dysprosium terbium manganese carbide (DyTbMn8C2) (No. 191) by PBE → E_f -0.05 eV atom⁻¹
hafnium tantalum molybdenum carbide (HfTa2Mo2C5) (No. 12), +3% shear strain between [100] and [010] by PBE → mean density of states in a window of roughly ±0.2 eV centred on EF 0.308 states/eV per atom, strain-induced change in total energy 7.653 meV per atom, shear stress σs 7.334 GPa
Ru-Co-Cu compound RuCo2Cu (No. 44) by LDA → magnetic moment 0.66 μB per atom
rhombohedral perovskite lanthanum aluminate by GW (G₀W₀@PBE) → calculated band gap Eg 5.83 eV; vs expt.: band gap = 5.6 eV (single crystal, optical measurement)
sodium lithium sulfide (NaLiS2) (No. 194), +1.5% biaxial strain in the (0001) plane by GW (G₀W₀@PBE) → calculated band gap Eg 2.66 eV
TaHfSSe3, freestanding sheet, +1.6% biaxial strain in its plane by PBEsol (remark: doubtful) → workfunction 5.01 eV
In2TeSe, freestanding sheet by PBEsol → ionization potential 5.22 eV
GeGa2Te4 (No. 119) by LDA (remark: doubtful: it includes the strain energy of another functional's geometry) → E_f -0.06 eV atom⁻¹
magnesium cadmium sulfide (MgCdS2) (No. 166), +0.75% biaxial strain in the (0001) plane by PBE → directionally averaged hole effective mass (harmonic mean) 0.692 mₑ, strain-induced change in total energy 0.798 meV per atom, average in-plane normal stress (+ tensile, − compressive) 1.030 GPa
indium gallium aluminum antimonide (InGaAlSb3) (No. 8), Cm order with 57% unlike pairs by r2SCAN → me* 0.05 mₑ
Eu3La3Al22 (Cm) by PBE+U → magnetic moment 0.75 μB per atom
Fe2O3 (ferric oxide) (No. 167), -1% biaxial strain in the (0001) plane by revPBE → magnetic moment 0.40 μB per atom; vs expt.: unstrained Fe2O3 (α (hematite), R-3c): saturation moment per atom = 0.002 μB (in a saturating field, along perpendicular to [111], weak ferromagnetic moment of canted antiferromagnet)
rutile tin dioxide (No. 136) by GW (G₀W₀@PBE) → calculated band gap Eg 2.73 eV; vs expt.: band gap = 3.5 eV (n-type electrode)
α2-trititanium aluminide, -1.5% biaxial strain in the (0001) plane by r2SCAN → calculated band gap Eg 0.00 eV; vs expt.: unstrained Ti3Al (P63/mmc): band gap = 0 eV (metallic, no gap)
magnesium cadmium telluride (MgCd2Te3) (No. 44) by SCAN → me* 0.12 mₑ
WTaSe2Te2 (No. 187) by PBE+D3(BJ) → E_f -0.38 eV atom⁻¹